Simulation summary

When Hg3SeTe2 (P-3m1) is calculated with PET-OMat-S (machine-learned potential), the V/N is 27.6 Å³ per atom.
We ran r2SCAN on ScInN2 (P4/mmm) (+1% uniaxial strain along [001]) and found that its V/N is 12.2 Å³ per atom.
In experiments on Zn2In2S5 (R3m), the volume is 22.00 Å³/atom (diffraction). We ran LDA on Zn2In2S5 (P-3m1) and found that its V/N is 18.5 Å³ per atom.
When IrAgCu2 (P2/m) is calculated with PBE, the V/N is 14.2 Å³ per atom.
When TiAlSc2O6 (R32) is calculated with PBE, the V/N is 11.9 Å³ per atom.
When VWCN (R3m) (uniaxial [0001] strain of +1%) is calculated with r2SCAN, the V/N is 9.9 Å³ per atom.
When HfZr2TiO8 (Pmm2) is calculated with PBEsol, the V/N is 10.7 Å³ per atom.
We ran PBE+D3(BJ) on WSeTe (P-6m2) and found that its V/N is 22.0 Å³ per atom.
We ran r2SCAN+D3(BJ)-ATM on P4O3S3 (C2) and found that its V/N is 18.8 Å³ per atom.
In the lab, GeSe (Pnma) shows a volume of 22.91 Å³/atom (diffraction). We ran PET-OMAD-S (machine-learned potential) on rhombohedral germanium selenide and found that its V/N is 22.0 Å³ per atom.
We ran GFN1-xTB (tight binding) on Ga4PN3 (P-43m) ((111) in-plane biaxial strain of -1%) and found that its V/N is 15.0 Å³ per atom.
We ran rev-vdW-DF2 on Ge2Ga2Te5 (P-3m1) ((0001) in-plane biaxial strain of +1%) and found that its V/N is 27.4 Å³ per atom.
We ran PBEsol on Ca3ZrSn2O9 (Cmmm) and found that its V/N is 13.3 Å³ per atom.
When zinc tin nitride (P-4m2) is calculated with PET-OMAD-S (machine-learned potential), the V/N is 13.4 Å³ per atom.
We ran CHGNet 0.3.0 (machine-learned potential) on Pt2GeSi (P21/m) ((001) in-plane biaxial strain of +0.5%) (remark: doubtful: it relaxed to a cell whose proportions differ from the given one's by over 8%) and found that its V/N is 16.7 Å³ per atom.
We ran PET-OMAD-S (machine-learned potential) on InGaAl2N4 (Pm) and found that its V/N is 11.8 Å³ per atom.